* RbAgH2Br4 (space group I222), (010) surface, 8.1 Å film: HSE06 calculated band-gap energy 4.6 eV
* HgGa₄P₄Se(112̄0) surface (space group R3m), 3.9-Å-thick slab: HISS+SOC calculated band-gap energy 2.6 eV
* La₂CoPtGe₄(010) surface (space group Amm2), 10.7-Å-thick slab: HSE06 calculated band-gap energy 0.0 eV
* WMoS₄ (space group Cm), sheet, 1L: rev-vdW-DF2 calculated band-gap energy 1.8 eV [measured: WMoS4 (alloy, P63/mmc): band gap 2.2 eV (1 layer, 300 K, scanning tunnelling spectroscopy)]
* Ti₄TaRu₅(101) surface (space group P4/mmm), 12.0-Å-thick slab: r2SCAN+SOC calculated band-gap energy 0.0 eV
* Ta2NbVN4 (space group P-6m2): MS-B86bl calculated band-gap energy 0.0 eV
* ScPtAg (space group P4/nmm): PBEsol calculated band-gap energy 0.0 eV
* SrGaP(110) surface (space group Pnma), 7.7-Å-thick slab: PBEsol calculated band-gap energy 0.0 eV
* Cs₂HgSnTe₄(100) surface (space group I4̄2m), 9.0-Å-thick slab: HISS calculated band-gap energy 2.3 eV
* NiAuSn₈Sb₁₀ (space group Cmmm): r2SCAN+rVV10 calculated band-gap energy 0.0 eV
* Ca₄PtAu, (101) film, film thickness ~12 Å, {111}-oriented with respect to the parent cubic axes, Sr in place of the outermost Ca: HSEsol+SOC calculated band-gap energy 0.0 eV
* Y₃Pt₂AgIn₃(101̄0) surface (space group P6̄2m), 13.3-Å-thick slab: LDA calculated band-gap energy 0.0 eV